DFT results

At the r²SCAN level, GdAgCuI5 [P-1] (remark: the magnetic order is undecided) shows a highest magnetic moment on any atom of 7.00 μB, a magnetisation μ0M of 0.27 T and a lowest energy among non-FM spin configurations, referenced to FM of 0.0 meV per magnetic atom.
According to r2SCAN+U+rVV10, NaMn(OH)4 [#2] has a crystal density of 2.71 g/cc and a decomposition energy ΔEd (compound minus competing phases) of 15 meV/atom.
According to vdW-DF3-opt2, NbWO3Br5 [#1] has a crystal density of 4.75 g/cc and a decomposition energy ΔEd (compound minus competing phases) of 68 meV/atom.
According to HSEsol, LaOBr (lanthanum oxybromide) [#198] has a volume per atom of 22 Å³ per atom. In the lab, LaOBr (P4/nmm) shows a volume of 21.07 Å³/atom (diffraction).
At the r2SCAN+U level, K2Fe2Sn3O10 [R3] shows a highest magnetic moment on any atom of 3.69 μB, a magnetisation μ0M of 0.00 T and a lowest energy among non-FM spin configurations, referenced to FM of -111 meV per magnetic atom.
According to RPBE, defect chalcopyrite cadmium indium telluride (compare: elements) has a GGA-RPBE atomic volume of 39.84 Å³ per atom and a formation energy computed using the RPBE functional of -0.417 eV/atom. As measured, it has a volume of 34.10 Å³/atom (diffraction).
At the r2SCAN+rVV10 level, Li2CoBr4 [#65] shows a highest magnetic moment on any atom of 2.59 μB, a magnetisation μ0M of 0.22 T and a lowest energy among non-FM spin configurations, referenced to FM of 118 meV per magnetic atom.
According to r2SCAN+rVV10, LaTiO3(OH) [#39] has a ΔEf of -3.0 eV/atom.
According to r²SCAN, TiIrP [#186] has a ΔEf of -0.9 eV/atom.
At the r²SCAN level, SrBiF7 [C2/c] shows a total magnetic moment per atom of 0.0 Bohr magnetons per atom.
According to r²SCAN, Mn2TlAsTe [I4mm] has a total magnetic moment per atom of 0.0 Bohr magnetons per atom.
At the r²SCAN level, CsRbTc2Cl6 [Fm-3m] shows a ΔEf of -1.3 eV/atom.